Within DFT-HSE06, the (100) face of LiBeAs in P4/nmm (14.9-Å-thick slab) is found to have a VBM depth below vacuum of 4.53 eV.

Within rev-vdW-DF2, the (010) face of GeSi$_2$N$_4$ in P2$_1$/m (5.9-Å-thick slab) is found to have a VBM depth below vacuum of 6.40 eV.

A film, in (11-20) orientation, of CdS (with a thickness of about 8 Å) was studied in DFT (LDA), where its VBM depth below vacuum equals 6.30 eV.

The (010) surface of Al3NPSb in Cm (3.6 Å film) was studied in r2SCAN+D3(BJ), where its VBM depth below vacuum equals 5.78 eV.

The (110) surface of zinc-blende AlAs in F-43m (8.1 Å film) was studied in HSE06@PBE, where its VBM depth below vacuum equals 5.77 eV. As measured, AlAs (F-43m) has an ionisation energy of 6 eV.

The (11-20) face of MgZn$_3$O$_4$ in P3m1 (4.9-Å-thick slab) was studied in DFT-PBEsol, where its VBM depth below vacuum equals 5.84 eV.

Within r2SCAN+D3(BJ), a sheet of In2SeS in P-3m1 (1 layer) (remark: doubtful) is found to have a VBM depth below vacuum of 6.57 eV.

The (11-20) face of PbCdSSe in R3m (6.1-Å-thick slab) was studied in HSE03, where its VBM depth below vacuum equals 5.53 eV.

Within PW91, a film, in (100) orientation, of ZrTiO$_4$ (with a thickness of about 10 Å) is found to have a VBM depth below vacuum of 6.42 eV.

Within PBE+D3, a nanosheet of SnS$_2$ is found to have a VBM depth below vacuum of 7.06 eV.

Within DFT-PBE, a film, in (001) orientation, of YN (ca. 12 Å thick, outermost yttrium exchanged for lutetium) is found to have a VBM depth below vacuum of 3.57 eV.

The (11-20) surface of Al2AsBi in P3m1 (8.6 Å film) was studied in DFT-PBE, where its VBM depth below vacuum equals 4.70 eV.

The (010) face of InBr in Cmcm (6.0-Å-thick slab) was studied in DFT-r2SCAN, where its VBM depth below vacuum equals 5.15 eV.

The (110) face of zincblende ZnS in F-43m (7.7-Å-thick slab) was studied in HSE06@PBE, where its VBM depth below vacuum equals 6.93 eV. In experiments on it, the ionisation energy is 7.5 eV ((110) face, photoemission).

Within HSE06@PBE, a nanosheet of In$_6$Te$_2$SSe$_3$ (remark: doubtful) is found to have a VBM depth below vacuum of 6.10 eV.

The (100) face of LaBC in I4mm (9.9-Å-thick slab) was studied in LDA+SOC, where its VBM depth below vacuum equals 2.42 eV.

Within PBE+D4, a sheet of delta-GaSe in P63mc (2 layers) is found to have a VBM depth below vacuum of 5.54 eV. In experiments on GaSe (P-6m2), the ionisation energy is 5.4 eV (ultraviolet photoemission in ultrahigh vacuum).

The (11-20) face of wurtzite AlN in P6$_3$mc (6.3-Å-thick slab) was studied in SCAN, where its VBM depth below vacuum equals 6.09 eV. In experiments on AlN (P63mc), the ionisation energy is 9.5 eV (air-exposed epitaxial film, unchanged after sputter and anneal, synchrotron ARUPS).

A nanosheet of Ge$_2$Sb$_2$Se$_5$ in P-3m1 (1 ML) was studied in HSE06@PBE, where its VBM depth below vacuum equals 5.40 eV.

A nanosheet of Hf$_3$S$_3$Te$_2$Se in P31m (1 ML) was studied in DFT-r2SCAN, where its VBM depth below vacuum equals 5.15 eV.

The (100) face of TiSiO$_4$ in Cmmm (9.4-Å-thick slab) was studied in DFT-PBE, where its VBM depth below vacuum equals 7.45 eV.

Within revPBE, the (010) face of Ge$_5$STe$_4$ in Cm (8.3-Å-thick slab) is found to have a VBM depth below vacuum of 4.72 eV.

Within DFT-PBEsol, the (010) surface of SiO2 in Cc (8.7 Å film) is found to have a VBM depth below vacuum of 6.61 eV. When SiO2 (amorphous) is measured, the ionisation energy is 9.4 eV.

The (100) surface of InGa2As3 in I-4m2 (4.2 Å film) was studied in DFT-r2SCAN, where its VBM depth below vacuum equals 5.28 eV.

Within DFT-PBE, a nanosheet of As$_2$S$_3$ is found to have a VBM depth below vacuum of 6.00 eV.

Within HSE06@PBE, a nanosheet of ZnGeBr$_6$ in R3 (2 ML) is found to have a VBM depth below vacuum of 7.74 eV.

The (010) surface of AlInGa4P4As2 in Cm (11.9 Å film) was studied in DFT-PBEsol, where its VBM depth below vacuum equals 5.22 eV.

The (11-20) face of GaAlNAs in P3m1 (5.4-Å-thick slab) was studied in DFT-r2SCAN, where its VBM depth below vacuum equals 5.34 eV.

Within TPSS, the (100) face of SnSiO$_4$ in Pmn2$_1$ (5.9-Å-thick slab) is found to have a VBM depth below vacuum of 7.55 eV.

The (100) face of RbAuS in Cmcm (16.5-Å-thick slab) was studied in DFT-r2SCAN, where its VBM depth below vacuum equals 4.30 eV.

The (11-20) face of Mg$_3$ZnO$_4$ in R-3m (6.0-Å-thick slab) was studied in vdW-DF-C09, where its VBM depth below vacuum equals 4.57 eV.

Within DFT-PBEsol, the (11-20) face of 2H-CuScO$_2$ in P6$_3$/mmc (4.8-Å-thick slab) is found to have a VBM depth below vacuum of 4.20 eV.